First-principles data

[r2SCAN meta-GGA] Zr5Sn3 in P63/mcm: calculated band gap = 0.00 eV; vs measured: band gap = 0 eV (a metal, no gap)
[HSE06 hybrid DFT] tetragonal BaWO₄: calculated band gap = 6.42 eV
[HSE06 hybrid DFT] Cd2 Mn1 Te3 in I4̄m2: calculated band gap = 2.15 eV
[r2SCAN meta-GGA] Ni1 Pt2 Ta1 in Pmmn: calculated band gap = 0.00 eV
[DD-r2SCANH with spin-orbit coupling] MgCd2ZnTe4 in I-4: calculated band gap = 2.26 eV
[HSE06 hybrid DFT] Cl2 I1 Si1 in C2/m: calculated band gap = 4.42 eV
[DD-r2SCANH with spin-orbit coupling] K2 Te2 Zn1 in Ibam: calculated band gap = 3.32 eV; vs measured: band gap = 3.0 eV (powder, optical)
[HSE06 hybrid DFT] orthorhombic CaSnO₃: calculated band gap = 4.18 eV; vs measured: band gap = 4.6 eV (powder, diffuse reflectance)